Calculated properties

Ga3CuAs2Te2 [P-4m2, #115]
functional: r2SCAN+rVV10
computed VBM–CBM gap: 0.40 eV

pyrite-type GeO2
functional: hybrid DFT (HSE06)
computed direct band gap: 3.06 eV
experiment: GeO2 (rutile, P42/mnm): band gap 4.68 eV

Al2GaZn [R3m, #160]
functional: r2SCAN+rVV10, from the Fermi surface
mean intraband plasma frequency: 9.00 eV

MnFe3Ga [P21/m]
functional: DFT (r2SCAN)
average volume per atom: 12.6 Å³ per atom

AuFeO2 [R-3m, #166], temperature: 300
functional: Boltzmann equation in PET-OMat, on a structure that the potential relaxed and DFT didn't
remark: without scattering by spins
mean lattice thermal conductivity κ_L at room temperature (BTE, machine learning potential): 22.71 W/(m K)
phonon thermal conductivity in the direction of highest conductivity at room temperature from Boltzmann transport calculations with an ML potential: 34.46 W/(m K)
Boltzmann-transport lattice thermal conductivity κ_l along the poorest-conducting direction at room temperature from a machine-learned force field: 16.83 W/(m K)
ratio of κ_L along the most conductive direction to that along the least conductive at room temperature (Boltzmann transport, ML interatomic potential): 2.05
average lattice thermal conductivity without isotope scattering at room temperature from the Boltzmann transport equation with a machine-learned interatomic potential: 22.75 W/(m K)
lattice thermal conductivity along the a axis at room temperature from the Boltzmann transport equation with a machine learning interatomic potential: 16.83 W/(m K)

defect chalcopyrite Al2HgTe4, (100) facet
functional: r2SCAN+rVV10
γ_surf: 0.50 J/m²

Cs8CdIn10 [P4/nnc]
functional: DFT (r2SCAN)
enthalpy of formation: -0.25 eV/atom

akimotoite (MgSiO3) [R-3, #148], (10-10) facet
functional: DFT (r2SCAN)
γ_surf: 1.41 J/m²

tetragonal Mn2B [I4/mcm]
functional: DFT (r2SCAN)
average volume per atom: 9.2 Å³ per atom
experiment: volume 9.29 Å³/atom (diffraction)

BeSiO3 [Ibam, #72]
functional: r2SCAN, quasi-harmonic to first order
mean linear thermal expansion coefficient at room temperature from r2SCAN: 3.6 ppm/K
linear thermal expansivity α averaged from 300 K to 1000 K using the r2SCAN meta-GGA: 5.9 ppm/K
r2SCAN-calculated mean Grüneisen constant at room temperature: 0.42
r2SCAN thermal pressure coefficient at room temperature: 0.94 MPa/K

InAu6Y2 [I4/mmm, #139]
functional: r2SCAN, from the Fermi surface
mean intraband plasma frequency: 5.15 eV

WTi2Mg2N5 [P6_3/mmc, #194]
functional: DFT (r2SCAN)
computed VBM–CBM gap: 0.00 eV

Sc2SeS [P6_3/mmc, #194], spin-orbit: if heavy
functional: DFT (r2SCAN)
lowest principal value of ρ_e-ph at room temperature from r2SCAN with any correction for spin-orbit interaction: 33.63 μΩ-cm
maximum-to-minimum directional resistivity ratio from r2SCAN with any spin-orbit coupling correction: 2.89
electrical resistivity due to phonon scattering at 77 K in the Ziman approximation, using r2SCAN with any correction for spin-orbit interaction: 5.10 μΩ-cm
relative increase in electron-phonon resistivity with temperature at room temperature in r²SCAN (spin-orbit correction included, if any): 0.380 % per K
electron Drude lifetime τ_D at room temperature from r2SCAN, with spin–orbit correction if any: 16.9 fs
r2SCAN plasma energy including any spin-orbit correction: 2.59 eV

BiCs [P2_1/c, #14], temperature: 300
functional: r2SCAN+rVV10
lattice thermal conductivity along the most conductive direction at room temperature (BTE, r2SCAN): 0.37 W/(m K)
isotope-pure κ_ph at room temperature, averaged over directions (BTE, r2SCAN): 0.28 W/(m K)
Γ_4ph/Γ_total of heat-carrying phonons at room temperature (r2SCAN, BTE): 9.1 %
κ-weighted median phonon MFP (r2SCAN, BTE, 300 K): 10.8 nm
κ_L along a at room temperature (BTE, r2SCAN): 0.21 W/(m K)
component of the lattice thermal conductivity tensor along b at room temperature (DFT-r2SCAN, BTE): 0.37 W/(m K)

SrNaBr3 [R3c, #161]
functional: DFT (r2SCAN)
magnetic moment per atom: 0.00 μB per atom

BeCN2 [I-42d, #122]
functional: r2SCANh
magnetic moment per atom: 0.00 μB per atom